Task: estimate the HSE06 hybrid DFT result for triclinic Sr₂FeWO₆ [No. 2].
Answer: magnitude of the largest Fe magnetic moment within atomic spheres 3.46 Bohr magnetons
Experiment gives Sr2FeWO6 (P21/c) an ordered moment of 3.86 μB (for Fe, 10 K, neutron powder diffraction).

Q: What does r2SCAN meta-GGA give for trigonal Rb₃Lu(BO₃)₂ [No. 164]?
A: The energy above hull (E_hull) is 0.0 meV/atom, the cohesive energy per atom is 5.64 eV atom⁻¹ and the density is 4.85 g/cm³.

Q: What does r²SCAN + spin-orbit coupling give for Cs2LiInF6 [Fm-3m]?
A: The hole-band spin splitting is 0.00 meV, the VB spin-splitting coefficient α is 0.00 eV Å, the conduction-band spin splitting is 0.00 meV and the k-linear conduction-band spin-splitting coefficient is 0.00 eV Å.

Q: What does r²SCAN+rVV10 give for Pb6BiSb2I3 [C2/m]?
A: The Pb 6s partial density of states at the Fermi level per eV per Pb atom is 0.00, the Pb 6p partial density of states at the Fermi level per eV per Pb atom is 0.009, the Bi 6s partial density of states at the Fermi level per eV per Bi atom is 0.004, the Bi 6p partial density of states at the Fermi level per eV per Bi atom is 0.002, the Sb 5s partial density of states at the Fermi level per eV per Sb atom is 0.003 and the Sb 5p partial density of states at the Fermi level per eV per Sb atom is 0.002.

Task: estimate the r²SCAN+U result for rhombohedral Ni₅Nb(PO₄)₆ [No. 146].
Answer: energy above hull (E_hull) 116 meV/atom and density 3.66 g/cm³

Q: What does r²SCAN+rVV10 give for rhombohedral Eu₂TeBr₂ [No. 166]?
A: The Vzz(Eu) is 3.03 ×10²¹ V/m², the europium electric field gradient (EFG) asymmetry parameter is 0.00, the magnitude of the Eu quadrupole coupling constant is 66.2 MHz, the highest nuclear quadrupole resonance frequency of europium is 19.9 MHz, the Vzz(Te) is 0.94 ×10²¹ V/m² and the tellurium electric field gradient (EFG) asymmetry parameter is 0.00.

Task: estimate the r2SCAN meta-GGA result for orthorhombic NbCo₂B₄ [No. 71].
Answer: dNN(B–B) 1.79 angstrom, dNN(Co–B) 1.99 angstrom and dNN(Nb–B) 2.37 angstrom

Q: What does r2SCAN meta-GGA give for rhombohedral SrNi₂In [No. 166]?
A: The 3d orbital population per Ni atom (occupied states) is 9.0, the band center ε_3d − EF of occupied Ni states is -1.51 eV, the 5s orbital population per In atom (occupied states) is 1.4, the band center ε_5s − EF of occupied In states is -6.19 eV, the 5p orbital population per In atom (occupied states) is 2.8 and the band center ε_5p − EF of occupied In states is -2.54 eV.